Calculated properties

We ran PBEsol on C15 LaRh2 and found that its heat of formation is -0.67 eV atom⁻¹. In the lab, RbF (Fm-3m) shows a static permittivity of 6.48 (293 K). When rock-salt RbF (Fm-3m, No. 225) is calculated with HSE06, the static dielectric constant is 7.0. As measured, Sc2O3 (Ia-3) has a static permittivity of 14 (bixbyite). When C-type Sc2O3 is calculated with PBE, the static dielectric constant is 18.0. We ran revPBE on rhombohedral NaYbS2 (R-3m, No. 166) and found that its heat of formation is -1.51 eV atom⁻¹. When inverse spinel NiFe2O4 (Imma, No. 74) is calculated with HSE06+D3 (remark: D3 may have made this false), the calculated band gap is 2.57 eV. In experiments on TbFeO3 (Pnma), a = 5.602, b = 7.635, c = 5.326 Å (diffraction, on the paper's own axes). When TbFeO3 (Pnma) is calculated with PBEsol, the lattice parameter a is 5.616 Å, the lattice constant b is 7.521 Å and the cell parameter along the c axis is 5.225 Å. In the lab, CsGdHgSe3 (Cmcm) shows a volume of 30.58 Å³/atom (153 K, diffraction). When orthorhombic CsGdHgSe3 (Cmcm, No. 63) is calculated with RPBE, the volume is 35.7 Å³ per atom. When andradite garnet Ca3Fe2Si3O12 is calculated with r2SCAN+D4 (remark: in its own antiferromagnetic order), the net magnetic moment μ is 0.00 Bohr magnetons per atom. Experiment gives CaIrO3 (Cmcm) a = 3.136, b = 9.883, c = 7.299 Å (293 K, diffraction, on the paper's own axes). When orthorhombic CaIrO3 (Cmcm, No. 63) is calculated with r2SCAN0, the lattice parameter a is 3.145 Å, the lattice constant b is 9.804 Å and the cell parameter along the c axis is 7.207 Å. When ZrSi2 (Cmcm) is measured, the volume is 16.79 Å³/atom (diffraction). We ran HSEsol on ZrSi2 (Cmcm) and found that its volume is 16.2 Å³ per atom. Experimentally, CsPbI2Br (P21/m) has a volume of 48.16 Å³/atom (295 K, diffraction). We ran rVV10 on orthorhombic CsPbI2Br (Pnma, No. 62) and found that its volume is 45.2 Å³ per atom. We ran PBEsol on EuZn2P2 (P-3m1) and found that its heat of formation is -0.77 eV atom⁻¹. Experimentally, Co2FeGa (Fm-3m) has a volume of 11.80 Å³/atom (diffraction). We ran BLYP on full-Heusler Co2FeGa and found that its volume is 12.2 Å³ per atom. In experiments on ZrV2 (Fd-3m), the Debye temperature is 219 K (Laves phase, calorimetric). We ran vdW-DF-cx on C15 ZrV2 (Fd-3m, No. 227) and found that its sound velocity, longitudinal is 5.02 km s⁻¹, its transverse sound velocity is 1.40 km s⁻¹ and its Debye temperature is 188 K. Experimentally, MnF2 (P42/mnm) has a = 4.874, c = 3.31 Å (rutile, 295 K, neutron diffraction). We ran PBEsol on rutile MnF2 (P42/mnm, No. 136) and found that its lattice parameter a is 4.854 Å and its cell parameter along the c axis is 3.273 Å. In experiments on AgAuTe4 (P2/c), b = 4.478 Å (X-ray structure refinement, on the paper's own axes). We ran PBEsol on sylvanite (AgAuTe4) and found that its lattice parameter a is 8.845 Å, its lattice constant b is 4.356 Å, its cell parameter along the c axis is 10.118 Å and its crystallographic angle β is 124.33 °. Measurements on KAg2PS4 (I-42m) find a = 6.598, c = 8.155 Å (single crystal, 293 K, single-crystal X-ray diffraction). We ran PBE on tetragonal KAg2PS4 (I-42m, No. 121) and found that its lattice parameter a is 6.614 Å and its cell parameter along the c axis is 8.587 Å. When monoclinic NbSe3 (P21/m, No. 11) is calculated with LAK, the B_0 is 33 GPa. We ran r2SCAN+rVV10 on tetragonal CdSiP2 (I-42d, No. 122) and found that its highest Γ phonon frequency (with NAC) is 508 1/cm. When ZnB12O14(OH)10 (P21/c) is measured, the volume is 8.94 Å³/atom (296 K, diffraction). We ran r2SCAN0 on monoclinic ZnB12O14(OH)10 (P21/c, No. 14) and found that its volume is 8.8 Å³ per atom. In the lab, SrS (Fm-3m) shows a formation enthalpy of -108 kcal/mol, or -2.34 eV/atom (298 K). We ran PBEsol on NaCl-type SrS and found that its heat of formation is -2.20 eV atom⁻¹. When AlB2-type LuB2 is calculated with r²SCAN, the heat of formation is -0.77 eV atom⁻¹. Experimentally, RuO2 (P42/mnm) has a volume of 10.46 Å³/atom (diffraction). When rutile-type RuO2 is calculated with vdW-DF3-opt2, the volume is 10.4 Å³ per atom. Measurements on Rb2CuVS4 (Fddd) find a volume of 26.55 Å³/atom (293 K, diffraction). When Rb2CuVS4 (Fddd) is calculated with PBEsol, the volume is 25.8 Å³ per atom.